{"compound": "CdZnGeSe4", "space_group": "I-4", "method": "r²SCAN", "volume [Å³ per atom]": 25.7}
{"compound": "beryllium monoxide (BeO)", "space_group": "F-43m, #216", "method": "SevenNet-0 (machine-learned potential)", "volume [Å³ per atom]": 7.0, "measured": "BeO (P63mc): volume = 6.90 Å³/atom (diffraction)"}
{"compound": "Hg3S2Te", "space_group": "I-4m2, #119", "method": "Stillinger-Weber (force field)", "volume [Å³ per atom]": 27.7}
{"compound": "CuNbTaW", "space_group": "P4mm, #99", "method": "SevenNet-0 (machine-learned potential)", "volume [Å³ per atom]": 16.3}
{"compound": "As2BaNiRu", "space_group": "I-4m2, #119", "method": "HSEsol+SOC", "volume [Å³ per atom]": 19.6}
{"compound": "rutile tin(IV) oxide", "system": "(100) plane strained biaxially by +0.75%", "method": "r²SCAN", "volume [Å³ per atom]": 12.2, "measured": "unstrained SnO2 (P42/mnm): volume = 11.92 Å³/atom (diffraction)"}
{"compound": "BiSbSn2Te5", "space_group": "R3m, #160", "method": "vdW-DF-cx", "volume [Å³ per atom]": 32.8}
{"compound": "PdPbF6", "space_group": "R-3", "method": "optB88-vdW", "volume [Å³ per atom]": 15.4}
{"compound": "C2MgMnO6", "space_group": "R-3, #148", "system": "(10-10) plane strained biaxially by -0.5%", "method": "PBEsol", "volume [Å³ per atom]": 9.6}
{"compound": "Br4Cu2LiRb", "space_group": "I222, #23", "method": "PBEsol", "volume [Å³ per atom]": 28.5}
{"compound": "Ga2N2NbZr3", "space_group": "P3m1, #156", "method": "HISS", "volume [Å³ per atom]": 15.3}
{"compound": "boron monophosphide (BP)", "space_group": "Fmm2, #42", "method": "rVV10", "volume [Å³ per atom]": 17.0, "measured": "BP (F-43m): volume = 11.68 Å³/atom (diffraction)"}
{"compound": "antimony monohydride (SbH)", "space_group": "Ama2, #40", "method": "vdW-DF2", "remark": "doubtful: it relaxed to a cell whose proportions differ from the given one's by over 8%", "volume [Å³ per atom]": 25.1}
{"compound": "Cl6MgSn", "space_group": "R-3, #148", "method": "HSE06", "volume [Å³ per atom]": 24.3}
{"compound": "calcium titanate-type magnesium aluminium oxide", "system": "uniaxial [001] strain of +1%", "method": "MACE-MPA-0 (machine-learned potential)", "volume [Å³ per atom]": 8.9, "measured": "unstrained MgAl2O4 (Fd-3m): volume = 9.45 Å³/atom (diffraction)"}
{"compound": "skippenite (Bi2Se2Te)", "space_group": "R-3m", "system": "at 6 GPa", "method": "BLYP+D3(BJ)", "volume [Å³ per atom]": 27.7, "measured": "Bi2Se2Te (R-3m) at ambient pressure: volume = 29.43 Å³/atom (diffraction)"}
{"compound": "AuCaGaSr", "space_group": "R3m, #160", "method": "PBEsol", "volume [Å³ per atom]": 31.3}
{"compound": "AgGa3Sc2", "space_group": "Pmm2, #25", "system": "16 GPa", "method": "vdW-DF3-opt1", "volume [Å³ per atom]": 15.4}
{"compound": "As2BeIn2P2Sn", "space_group": "C2, #5", "system": "1 GPa", "method": "r²SCAN", "volume [Å³ per atom]": 23.6}
{"compound": "AuNi", "space_group": "P4/nmm, #129", "system": "2 GPa", "method": "EAM (force field)", "remark": "doubtful: it relaxed to a cell whose proportions differ from the given one's by over 8%", "volume [Å³ per atom]": 13.8}
{"compound": "AlGa2HgY", "space_group": "F222, #22", "method": "r²SCAN", "volume [Å³ per atom]": 19.9}
{"compound": "P5Ti4", "space_group": "I4/m, #87", "method": "PET-OMat-S (machine-learned potential)", "volume [Å³ per atom]": 16.5}
{"compound": "NaInSiF6", "space_group": "P312", "method": "LDA", "volume [Å³ per atom]": 14.6}
{"compound": "Al2AsBi3In2", "space_group": "R3m, #160", "method": "optB88-vdW", "volume [Å³ per atom]": 33.8}
{"compound": "CaCs2O8S2", "space_group": "R-3m, #166", "method": "MACE-MPA-0 (machine-learned potential)", "volume [Å³ per atom]": 16.6}
{"compound": "Pb2CdSe2Te", "space_group": "P-3m1", "method": "PET-MAD-S 1.6 (machine-learned potential)", "volume [Å³ per atom]": 28.9}
{"compound": "Ag2Mg3Rh", "space_group": "P4/mmm, #123", "method": "HSE06", "volume [Å³ per atom]": 17.2}
{"compound": "half-Heusler MgPtSb", "system": "(110) plane strained biaxially by +1%", "method": "WC", "volume [Å³ per atom]": 21.2}
{"compound": "CdCu3Y2", "space_group": "P4mm, #99", "method": "r²SCAN", "volume [Å³ per atom]": 19.0}
{"compound": "Au2PdZn", "space_group": "P4/mmm, #123", "method": "HSE06", "volume [Å³ per atom]": 15.9}
{"compound": "indium metal (In)", "space_group": "I4/mmm, #139", "system": "(100) plane strained biaxially by +1.5%", "method": "PBEsol", "volume [Å³ per atom]": 26.0, "measured": "unstrained In (I4/mmm): volume = 25.49 Å³/atom (diffraction)"}
{"compound": "O3SrZn2", "space_group": "Cmmm, #65", "method": "HSE06", "volume [Å³ per atom]": 14.0}